{"compound": "Os2Yb", "space_group": "P63/mmc", "system": "Lu-for-Yb substitution, on 1 of 12 sublattice sites", "method": "r2SCAN", "unit-cell parameter a [Å]": 5.268, "average bond length at the dopant site (16 nearest neighbors) [Å]": 3.126, "volume change per atom [%]": -0.057}
{"compound": "TiZrSe4", "space_group": "P2/m", "lab value": "volume = 23.13 Å³/atom (diffraction)", "method": "r²SCAN+D3(BJ)", "volume per atom [Å³ per atom]": 23.7}
{"compound": "Zr2Ta2Rh", "space_group": "I4/mmm", "system": "(101) surface, 9.7 Å film", "method": "r²SCAN+D3(BJ)", "vacuum work function [eV]": 3.10}
{"compound": "CuTiHf(110) slab", "space_group": "P4/nmm", "system": "t_film = 10.8 Å", "method": "r2SCAN", "vacuum work function [eV]": 3.95}
{"compound": "InBaLiCl6(11-20) slab", "space_group": "P312", "system": "t_film = 6.6 Å", "method": "HSE06", "electron affinity (EA) [eV]": 3.61}
{"compound": "In2Y6O", "space_group": "Fm-3m", "method": "vdW-DF-cx", "mean density of states in a window of roughly ±0.4 eV centred on EF [states/eV per atom]": 0.897}
{"compound": "La6RhCo2", "space_group": "P-31m", "system": "(11-20) surface, 13.9 Å film", "method": "AM05", "vacuum work function [eV]": 1.81}
{"compound": "Ta3AlC2", "space_group": "P63/mmc", "system": "Si substituting for C, 1 in 16", "method": "HSE06", "substitution energy [eV]": 4.35}
{"compound": "ReHf2S3Se2Te", "space_group": "Cm", "method": "r²SCAN+rVV10", "remark": "doubtful: the cell and its end members may not have kept one structure", "excess enthalpy over a mechanical mixture of Cm Hf3S3Se2Te and Cm Re3S3Se2Te [meV per atom]": -58.34}
{"compound": "BiPd4Pt", "space_group": "C2/m", "method": "r2SCAN", "volume per atom [Å³ per atom]": 16.4}
{"compound": "ScLuS2Br2", "system": "Te-for-Br substitution (next to 2 Lu) in a sheet, on 1 of 12 sublattice sites", "method": "r2SCAN", "remark": "doubtful", "electron affinity (EA) [eV]": 5.68}
{"compound": "YAlO3", "space_group": "Pnma", "lab value": "formation enthalpy = -1813.4 kJ/mol (perovskite, 298 K)", "method": "r2SCAN", "ΔEf [eV per atom]": -3.65}
{"compound": "Zr3Pd4Ge2Si2", "space_group": "C2/m", "system": "Sb substituting for Si, 1 in 6", "method": "r2SCAN", "unit-cell parameter a [Å]": 7.956, "cell length b [Å]": 13.43, "unit-cell edge length c [Å]": 4.034, "average bond length at the dopant site (6 nearest neighbors) [Å]": 2.638, "volume change per atom [%]": 2.099}
{"compound": "ferrous pyrophosphate", "system": "(010)-oriented film, approximately 12 Å thick, with Sn on the outermost Fe sites", "method": "PBEsol", "electron affinity (EA) [eV]": 3.79}
{"compound": "Lu4CS3", "space_group": "Cmmm", "method": "r2SCAN", "ΔEf [eV per atom]": -1.88}
{"compound": "CsInBr3", "space_group": "P-1", "method": "HISS", "theoretical energy gap [eV]": 4.08}
{"compound": "Rh3W", "space_group": "P63/mmc", "method": "TM", "remark": "doubtful: it includes the strain energy of another functional's geometry", "ΔEf [eV per atom]": -0.27}
{"compound": "rubidium hexafluorohafnate", "space_group": "P-3m1", "system": "Na-for-Rb substitution, on 1 of 6 sublattice sites", "method": "LDA", "theoretical widest band gap in the vicinity of the Fermi level [eV]": 6.878, "theoretical energy of the lowest unoccupied state relative to the highest occupied state [eV]": 6.878}
{"compound": "Ca2LaYGa4Si2Ge2", "space_group": "C2/m", "method": "MACE-MPA-0 (machine-learned potential)", "G_VRH [GPa]": 39.42, "Hill Young's modulus EH [GPa]": 96.60, "maximum zone-centre phonon frequency ω_max of the modelled cell [cm-1]": 313.8, "excess enthalpy over a mechanical mixture of C2/m Ca2LaYGa4Si4 and C2/m Ca2LaYGa4Ge4 [meV per atom]": -1.605, "νH": 0.225, "polycrystalline P-wave velocity [km/s]": 4.771}
{"compound": "CsRbS2", "space_group": "Imm2", "method": "PBEsol", "static dielectric constant κ": 5.5}
{"compound": "Al2Ga2Yb", "space_group": "I4/mmm", "system": "neutral Ga vacancy, relative to the pure elements, supercell of 25 atoms", "method": "PBEsol", "formation energy E_f [eV]": 0.58}
{"compound": "In3Rh2La3", "space_group": "P-62m", "method": "HSEsol", "mean density of states in a window of roughly ±0.4 eV centred on EF [states/eV per atom]": 0.575}
{"compound": "In2Sc4O", "space_group": "I4/mmm", "method": "MS-PBEl", "mean density of states in a window of roughly ±0.4 eV centred on EF [states/eV per atom]": 0.557}
{"compound": "MnB2SnO6", "space_group": "R-3", "system": "Si-for-B substitution, on 1 of 8 sublattice sites", "method": "r2SCAN", "total spin moment per cell [Bohr magnetons]": 19, "largest local magnetic moment (spin contribution) [Bohr magnetons]": 4.396}
{"compound": "Ag2CdAu7", "space_group": "C2/m", "method": "r²SCAN+rVV10", "theoretical energy gap [eV]": 0.00}
{"compound": "GaPtCa(11-20) slab", "space_group": "P-6m2", "system": "t_film = 10.7 Å", "method": "MS-PBEl", "mean density of states in a window of roughly ±0.2 eV centred on EF [states/eV per atom]": 0.553}
{"compound": "Ag2RhMg3", "space_group": "P-3m1", "method": "r2SCAN", "volume per atom [Å³ per atom]": 16.7}
{"compound": "FeSi", "space_group": "Pm-3m", "system": "Bi substituting for Si, 1 in 16", "method": "r2SCAN", "substitution energy [eV]": 6.54}
{"compound": "GaMg8", "space_group": "I4/mmm", "method": "r²SCAN+D3(BJ)", "volume per atom [Å³ per atom]": 21.0}
{"compound": "AgZr4", "space_group": "I4/m", "method": "BEEF-vdW", "theoretical energy gap [eV]": 0.00}
{"compound": "CrPt5As", "space_group": "P4/mmm", "system": "Pd substituting for Pt (12-fold site), 1 in 20", "method": "r2SCAN", "mean density of states in a window of roughly ±0.4 eV centred on EF [states/eV per atom]": 0.634, "spin polarization near the Fermi level [%]": 62.45, "total spin moment per cell [Bohr magnetons]": 13.42, "largest local magnetic moment (spin contribution) [Bohr magnetons]": 3.282}
{"compound": "lithium oxide(101) slab", "space_group": "P42/mnm", "system": "t_film = 10.0 Å", "method": "HSE06", "E_surf [J m-2]": 0.86}